Simulation summary

Within PET-MAD-S 1.6 (machine-learned potential), Pb2CdSnSe4 (R3m) is found to have a lowest q = 0 optical phonon frequency ν_opt (minus sign if imaginary) of 36.08 cm-1.

Within HSE, WCo3Si5 (I-4m2, no. 119) is found to have a formation enthalpy of -0.22 eV/atom.

AgHF2 (P63/mmc, no. 194) was studied in r²SCAN (remark: doubtful), where its harmonic average of the effective mass of holes over crystal directions equals 5.905 m_0.

Within PET-OMAD-S (machine-learned potential), NaHSe (Cc, no. 9) is found to have an average volume per atom of 24.1 Å^3/atom.

Within HSE03, La2TbAg (Imm2, no. 44) (remark: not the ground state) is found to have a computed VBM–CBM gap of 0.00 eV.

ZnSc2CSn (P4/mmm, no. 123) was studied in MACE-MPA-0 (machine-learned potential), where its average volume per atom equals 17.0 Å^3/atom.

Within GGA-PBEsol, Cu3AgIn5 (I-4m2, no. 119) is found to have a DOS within ~0.2 eV of E_F of 0.305 states/eV per atom.

FeIr4In3 (P4/mmm) (-2.4% biaxial strain in the (001) plane) was studied in r²SCAN, where its net magnetic moment μ equals 0.53 μ_B/atom.

Within HSE, UMn2Ge2 (I4/mmm, no. 139) (remark: doubtful) is found to have an average volume per atom of 19.5 Å^3/atom. Experimentally, it has a volume of 17.12 Å³/atom (diffraction).

Fe2Pt3Ni2 (Cm, no. 8) (under biaxial strain of -3% in the (010) plane, other dimensions fixed) was studied in PET-OMat-S (machine-learned potential), where its total energy per atom referenced to zero strain equals 29.49 meV atom⁻¹ and its direction-averaged in-plane stress σ_ip (positive for tension) equals -13.62 GPa.

CoRh3Bi4P4 (P1) was studied in r²SCAN, where its calculated density equals 9.553 g cm⁻³, its mean nearest-neighbour distance equals 2.414 angstrom, its lattice parameter a equals 6.264 angstrom, its b-axis lattice constant equals 6.332 angstrom, its lattice parameter c equals 6.358 angstrom and its avg. NN distance at the Bi site (4 neighbors) equals 2.738 angstrom.

LaGeBi2 (P4/mmm, no. 123) was studied in LDA, where its shear modulus (VRH average) equals 28.94 GPa, its Hill-averaged Young's modulus equals 75.85 GPa, its elastic stiffness constant C11 equals 97.29 GPa, its elastic stiffness constant C12 equals 56.08 GPa, its elastic stiffness constant C13 equals 51.84 GPa and its elastic stiffness constant C33 equals 87.50 GPa.

Ni5GaP (P4/mmm, no. 123) (ε_biax = -2% in the (100) plane) was studied in LDA, where its DOS within ~0.2 eV of E_F equals 0.173 states/eV per atom, its total energy per atom referenced to zero strain equals 10.08 meV atom⁻¹ and its direction-averaged in-plane stress σ_ip (positive for tension) equals -7.670 GPa.

Within r²SCAN, Nb3Co2Rh (Cm, no. 8) (external pressure of 12 GPa) is found to have a longest Rh bond length in the first coordination shell of 2.857 angstrom and a volume strain ε_V of -4.816 %.

Within r²SCAN, ordered In0.4Al0.6As0.2Sb0.8 (Cm, no. 8) (constrained to the Ga2Al3AsSb4 lattice) is found to have a mean nearest-neighbour distance of 2.560 angstrom and an avg. NN distance at the In site (4 neighbors) of 2.716 angstrom.

Within MACE-MPA-0 (machine-learned potential), Ba2Sc2P2O (I4/mmm, no. 139) is found to have an average volume per atom of 28.0 Å^3/atom.